formula  symmetry  system  method  remark  result  experimental value
tetragonal Na₃Sr₂LuW₄Re₂O₂₄  I4̄, tetragonal  -  HSE06  -  calculated least direct gap 4.43 eV; density 6.39 g/cm³; energy above competing phases 30 meV/atom  -
monoclinic Sr₂Ta₂O₇  P2₁/c, monoclinic  -  r2SCAN  -  calculated band gap 3.54 eV  Sr2Ta2O7 (Cmcm): band gap 4.6 eV
triclinic TiF₄  P1, triclinic  (111̄) surface  r²SCAN+U+rVV10  -  surface energy 0.34 J/m2  -
Li2CoNiAl4  P4/mmm  -  PBEsol  -  net magnetic moment 0.00 μB/atom  -
rhombohedral Ag₂₁Hg₃Si₇BO₃₂  R3, rhombohedral  -  r2SCAN  the magnetic order is undecided  net magnetic moment 0.09 μB/atom  -
B2TeF6  P3121  -  HSE06  -  calculated least direct gap 2.68 eV  -
aluminate sodalite Ca₄Al₆O₁₂S  -  -  r2SCAN  -  volume 16.0 Å³/atom  -
BeZrTe  P-3m1  -  r²SCAN+rVV10  -  net magnetic moment 0.00 μB/atom  -
monoclinic Sr₃Sn₂Se₅  C2, monoclinic  -  r²SCAN+rVV10  -  bulk modulus 41 GPa  -
tetragonal MgHfAs₂  I4₁/amd, tetragonal  -  r2SCAN  -  volume 20.5 Å³/atom  -
hexagonal TiNb₃S₆  P6₃22, hexagonal  -  r²SCAN+rVV10  -  shear modulus 73 GPa; Young's modulus 176 GPa  -
monoclinic BaCaMgTe₃  C2/m, monoclinic  -  r²SCAN+rVV10  -  net magnetic moment 0.00 μB/atom  -
monoclinic Sc₉Hf₁₁C₄N₁₆  C2/m, monoclinic  -  r2SCAN  -  net magnetic moment 0.00 μB/atom  -
BaW4B4  C2/m  -  r2SCAN  -  volume 16.9 Å³/atom  -
tetragonal As₂O₅  -  -  r²SCAN for the defects, against the other code's G0W0 band edges  -  p-type doping limit above G0W0's valence-band top 2.07 eV; n-type doping limit below G0W0's conduction-band bottom -0.89 eV  -
cubic Sc₄IrGa₁₂  Im3̄m, cubic  -  r2SCAN  -  formation energy -0.56 eV/atom  -